Calculated properties

Ga2AlAs3 (#44), +4.5% (001) biaxial strain by PET-OMat-S (machine-learned potential) (remark: without LO-TO splitting) => highest phonon wavenumber at q = 0 (without LO–TO splitting) 319 cm-1
RhAl2Ni (#156) by PET-OMat-S (machine-learned potential) (remark: without LO-TO splitting) => highest phonon wavenumber at q = 0 (without LO–TO splitting) 414 cm-1
tungsten disulfide (#194), +2.4% (0001) biaxial strain by PBE+D3(BJ) (remark: without LO-TO splitting) => highest phonon wavenumber at q = 0 (without LO–TO splitting) 428 cm-1; vs measured: WS2 (P63/mmc): highest zone-centre phonon 438 cm⁻¹ (at 300 K, by infrared reflectance, on a pressed pellet)
ordered Hf0.5Zr0.5O2 (#115) by DFT (PBEsol) (remark: without LO-TO splitting) => highest phonon wavenumber at q = 0 (without LO–TO splitting) 665 cm-1
BaAlGe (#187), +2.25% biaxial strain parallel to (0001), zero out-of-plane strain by DFT (PBE) (remark: without LO-TO splitting) => highest phonon wavenumber at q = 0 (without LO–TO splitting) 297 cm-1
indium phosphide, uniaxial [111] strain of +1% by PET-MAD-S 1.6+D3(BJ) (machine-learned potential) (remark: without LO-TO splitting) => highest phonon wavenumber at q = 0 (without LO–TO splitting) 296 cm-1; vs measured: unstrained InP (zinc blende, F-43m): highest zone-centre phonon 305 cm⁻¹ (single crystal, 300 K, Raman scattering)
cuprite (cuprous oxide), +2.4% (111) biaxial strain by rigid-ion Morse (force field) (remark: without LO-TO splitting) => highest phonon wavenumber at q = 0 (without LO–TO splitting) 676 cm-1; vs measured: unstrained Cu2O (cuprite, Pn-3m): highest zone-centre phonon 605 cm⁻¹ (single crystal, infrared reflectance with Kramers-Kronig transformation)
monoclinic indium monoselenide (#12) by optB88-vdW (remark: without LO-TO splitting) => highest phonon wavenumber at q = 0 (without LO–TO splitting) 204 cm-1; vs measured: InSe (γ (3R), R3m): highest zone-centre phonon 225 cm⁻¹ (single crystal, A1 nonpolar mode, Raman scattering)
ordered In0.5Ga0.5P0.5Sb0.5 (#160), using the InGaAsSb cell parameters by DFT (PBE) (remark: without LO-TO splitting) => highest phonon wavenumber at q = 0 (without LO–TO splitting) 292 cm-1
rock salt yttrium nitride by MACE-MPA-0 (machine-learned potential) (remark: without LO-TO splitting) => highest phonon wavenumber at q = 0 (without LO–TO splitting) 198 cm-1
GeHfO4 (#65), uniaxial [001] strain of -1.6% by DFT (PBE) (remark: without LO-TO splitting) => highest phonon wavenumber at q = 0 (without LO–TO splitting) 788 cm-1
zinc telluride (#186) by DFT (PBE) (remark: without LO-TO splitting) => highest phonon wavenumber at q = 0 (without LO–TO splitting) 186 cm-1; vs measured: ZnTe (zinc blende, F-43m): highest zone-centre phonon 177 cm⁻¹ (single crystal, 300 K, off-resonance Raman)